Computed values

rocksalt TaC (Fm-3m, #225) by DFT-r2SCAN => V/N 11.1 Å³ per atom [experiment: volume = 11.04 Å³/atom (diffraction)]
ordered In0.5Al0.5YN2 (P3m1, #156), P3m1-type order, 10% pairs of dissimilar atoms by MACE-MPA-0 (machine-learned potential) => energy per atom referenced to the P3m1-ordered phase with 40% unlike pairs -0.398 meV/atom